{"compound": "TaNi6Zn", "space_group": "P-6m2, #187", "system": "Al_Zn center, sublattice concentration 1/6", "method": "r2SCAN meta-GGA", "lattice constant a [angstrom]": 5.097, "lattice parameter c [angstrom]": 4.093, "mean dopant–neighbour distance over the 12 closest atoms [angstrom]": 2.536, "relative change in volume per atom [%]": -0.034}
{"compound": "Pb7HgTe8", "space_group": "Pmmm, #47", "method": "r2SCAN meta-GGA", "lattice constant a [angstrom]": 4.586, "unit-cell edge length b [angstrom]": 6.507, "lattice parameter c [angstrom]": 18.28}
{"compound": "Mg2RhAu", "space_group": "P4/mmm, #123", "method": "r2SCAN meta-GGA", "lattice constant a [angstrom]": 3.239, "lattice parameter c [angstrom]": 6.069, "density [g/cm3]": 9.088, "⟨dNN⟩ [angstrom]": 2.722, "separation of the closest pair of atoms [angstrom]": 2.695}
{"compound": "SrPd2In", "space_group": "Pmmn, #59", "method": "r2SCAN meta-GGA", "lattice constant a [angstrom]": 4.590, "unit-cell edge length b [angstrom]": 7.145, "lattice parameter c [angstrom]": 5.836, "density [g/cm3]": 7.206, "⟨dNN⟩ [angstrom]": 2.812, "mean nearest-neighbour (NN) distance of indium for a coordination number of 6 [angstrom]": 2.720}
{"compound": "In5SnSb3Te", "space_group": "P1", "system": "Mg substituting for In (site 5 of 5), 1 in 15", "method": "r2SCAN meta-GGA", "lattice constant a [angstrom]": 6.542, "unit-cell edge length b [angstrom]": 8.068, "lattice parameter c [angstrom]": 8.063, "mean dopant–neighbour distance over the 4 closest atoms [angstrom]": 2.820, "relative change in volume per atom [%]": -0.622}
{"compound": "C6NH6Br3", "space_group": "P2_1/m, #11", "system": "S_Br center (site 1 of 3), sublattice concentration 1/6", "method": "r2SCAN+D3(BJ)", "lattice constant a [angstrom]": 8.276, "unit-cell edge length b [angstrom]": 6.481, "lattice parameter c [angstrom]": 8.454, "average distance from the dopant site to its nearest neighbor [angstrom]": 1.697, "relative change in volume per atom [%]": -0.761}
{"compound": "Ta2WMo5N8", "space_group": "P3m1, #156", "system": "vanadium replacing Mo (site 4 of 5), doped with 20% vanadium", "method": "r2SCAN meta-GGA", "lattice constant a [angstrom]": 2.844, "lattice parameter c [angstrom]": 22.85, "mean dopant–neighbour distance over the 6 closest atoms [angstrom]": 2.085, "relative change in volume per atom [%]": -1.751}
{"compound": "Zr3PdCu2Al3", "space_group": "P-62m, #189", "system": "Zn_Cu center, sublattice concentration 1/12", "method": "r2SCAN meta-GGA", "lattice constant a [angstrom]": 6.586, "lattice parameter c [angstrom]": 4.059, "mean dopant–neighbour distance over the 9 closest atoms [angstrom]": 2.756, "relative change in volume per atom [%]": 0.244}
{"compound": "SnGe7", "space_group": "P-4m2, #115", "method": "r2SCAN meta-GGA", "lattice constant a [angstrom]": 4.097, "lattice parameter c [angstrom]": 11.58}
{"compound": "Ni2Sn3", "system": "(0001) film, ≈11-Å-thick layer", "method": "DFT (PBEsol)", "lattice constant a [angstrom]": 6.372, "⟨dNN⟩ [angstrom]": 2.489, "thickness d from the bottommost to the topmost atom [angstrom]": 10.20}
{"compound": "trirutile MgTa2O6", "method": "r2SCAN meta-GGA", "lattice constant a [angstrom]": 4.724, "lattice parameter c [angstrom]": 9.191, "observed": "a = 4.713, c = 9.187 Å (trirutile)"}
{"compound": "Sc2ZnO4", "space_group": "Fd-3m", "system": "S substituting for O, 12.5% S", "method": "HSE06 hybrid DFT", "lattice constant a [angstrom]": 8.946, "mean dopant–neighbour distance over the 4 closest atoms [angstrom]": 2.399, "relative change in volume per atom [%]": 7.452}
{"compound": "InBiS2", "space_group": "Cm, #8", "method": "r2SCAN+rVV10", "lattice constant a [angstrom]": 6.937, "unit-cell edge length b [angstrom]": 4.005, "lattice parameter c [angstrom]": 8.048, "density [g/cm3]": 6.016, "⟨dNN⟩ [angstrom]": 2.839, "mean nearest-neighbour (NN) distance of bismuth for a coordination number of 6 [angstrom]": 2.841}
{"compound": "La2IrPt3Si4", "space_group": "P-4m2, #115", "system": "Pd_Pt center (4-fold site), sublattice concentration 1/12", "method": "r2SCAN meta-GGA", "lattice constant a [angstrom]": 4.243, "lattice parameter c [angstrom]": 10.02, "mean dopant–neighbour distance over the 4 closest atoms [angstrom]": 2.485, "relative change in volume per atom [%]": 0.242}
{"compound": "AgCu2PSe4", "space_group": "I-42m, #121", "system": "Co_Cu center, sublattice concentration 1/8", "method": "r2SCAN meta-GGA", "lattice constant a [angstrom]": 5.785, "lattice parameter c [angstrom]": 10.43, "mean dopant–neighbour distance over the 4 closest atoms [angstrom]": 2.373, "relative change in volume per atom [%]": 0.352}
{"compound": "Mg4CuO5", "space_group": "I4/mmm, #139", "system": "Sb_Cu center, sublattice concentration 1/5", "method": "r2SCAN meta-GGA", "lattice constant a [angstrom]": 2.998, "lattice parameter c [angstrom]": 21.36, "mean dopant–neighbour distance over the 6 closest atoms [angstrom]": 2.004, "relative change in volume per atom [%]": 3.270}
{"compound": "chalcopyrite AgInTe2", "system": "Cd_In center, sublattice concentration 1/8", "method": "r2SCAN meta-GGA", "remark": "doubtful: the k-mesh, or the interpolation on it, may be too coarse", "lattice constant a [angstrom]": 6.518, "lattice parameter c [angstrom]": 12.80}
{"compound": "rhombohedral Ni3Se2", "space_group": "R32", "method": "r2SCAN meta-GGA", "lattice constant a [angstrom]": 5.978, "lattice parameter c [angstrom]": 7.203, "density [g/cm3]": 7.464, "⟨dNN⟩ [angstrom]": 2.358, "separation of the closest pair of atoms [angstrom]": 2.358, "observed": "a = 6.015, c = 7.286 Å (diffraction), density 7.287 g/cm³ (rhombohedral, X-ray density)"}
{"compound": "MoMn2Ga", "space_group": "P4/mmm, #123", "method": "DFT (PBEsol)", "lattice constant a [angstrom]": 2.973, "lattice parameter c [angstrom]": 5.640}
{"compound": "Mo2V2S5Te3", "space_group": "P3m1, #156", "method": "r2SCAN+rVV10", "lattice constant a [angstrom]": 3.317, "lattice parameter c [angstrom]": 25.86}
{"compound": "Fe2CoGaC", "space_group": "P2/m, #10", "method": "r2SCAN meta-GGA", "lattice constant a [angstrom]": 3.785, "unit-cell edge length b [angstrom]": 3.784, "lattice parameter c [angstrom]": 3.786}
{"compound": "Ba3GaO5", "space_group": "I4/mcm, #140", "system": "N_O center (14-fold site), sublattice concentration 1/20", "method": "r2SCAN meta-GGA", "lattice constant a [angstrom]": 7.240, "lattice parameter c [angstrom]": 11.81, "mean dopant–neighbour distance over the 14 closest atoms [angstrom]": 3.066, "relative change in volume per atom [%]": 0.097}
{"compound": "Mg2Co3CuO8", "space_group": "R3m", "system": "Ir substituting for Co, 1 in 6", "method": "r2SCAN meta-GGA", "lattice constant a [angstrom]": 5.774, "lattice parameter c [angstrom]": 14.30, "mean dopant–neighbour distance over the 6 closest atoms [angstrom]": 1.994, "relative change in volume per atom [%]": 2.844}
{"compound": "CdSn7O8", "space_group": "Pmm2, #25", "method": "r2SCAN+rVV10", "lattice constant a [angstrom]": 3.765, "unit-cell edge length b [angstrom]": 15.17, "lattice parameter c [angstrom]": 4.697, "density [g/cm3]": 6.629, "⟨dNN⟩ [angstrom]": 2.173, "average layer-to-layer distance [angstrom]": 4.697}
{"compound": "BaCu2GaSe4", "space_group": "I-42m", "method": "r2SCAN meta-GGA", "lattice constant a [angstrom]": 6.747, "lattice parameter c [angstrom]": 8.486}
{"compound": "La2Pd3Si3", "space_group": "Pmmn", "system": "Pt substituting for Pd (site 1 of 3), 1 in 12", "method": "r2SCAN meta-GGA", "lattice constant a [angstrom]": 4.276, "unit-cell edge length b [angstrom]": 4.281, "lattice parameter c [angstrom]": 17.30, "mean dopant–neighbour distance over the 4 closest atoms [angstrom]": 2.470, "relative change in volume per atom [%]": -0.023}
{"compound": "Mg2FeRh4Ge", "space_group": "P4/mmm, #123", "method": "r2SCAN meta-GGA", "lattice constant a [angstrom]": 4.276, "lattice parameter c [angstrom]": 6.061}
{"compound": "HgZn2SeTe2", "space_group": "Pm, #6", "system": "Cd_Zn center (site 4 of 4), doped with 6.25% cadmium", "method": "HSE06 hybrid DFT", "lattice constant a [angstrom]": 7.553, "unit-cell edge length b [angstrom]": 4.358, "lattice parameter c [angstrom]": 10.66, "mean dopant–neighbour distance over the 4 closest atoms [angstrom]": 2.793, "relative change in volume per atom [%]": 0.794}
{"compound": "Ba5GaSi2", "space_group": "Fmmm, #69", "system": "La_Ba center (13-fold site), sublattice concentration 1/20", "method": "r2SCAN meta-GGA", "lattice constant a [angstrom]": 12.07, "unit-cell edge length b [angstrom]": 11.98, "lattice parameter c [angstrom]": 16.95, "mean dopant–neighbour distance over the 13 closest atoms [angstrom]": 3.872, "relative change in volume per atom [%]": -1.519}
{"compound": "Ga7P6As", "space_group": "Cm, #8", "method": "r2SCAN meta-GGA", "lattice constant a [angstrom]": 12.85, "unit-cell edge length b [angstrom]": 3.879, "lattice parameter c [angstrom]": 11.62}
{"compound": "Nb6Cu7", "space_group": "R-3m, #166", "method": "r2SCAN meta-GGA", "lattice constant a [angstrom]": 4.939, "lattice parameter c [angstrom]": 26.59, "density [g/cm3]": 8.890, "⟨dNN⟩ [angstrom]": 2.546, "separation of the closest pair of atoms [angstrom]": 2.448}
{"compound": "Ti2Ir2Co2ZnGa", "space_group": "P-4m2", "system": "Li substituting for Zn, 1 in 4", "method": "r2SCAN meta-GGA", "lattice constant a [angstrom]": 4.229, "lattice parameter c [angstrom]": 5.950, "mean dopant–neighbour distance over the 8 closest atoms [angstrom]": 2.568, "relative change in volume per atom [%]": -0.634}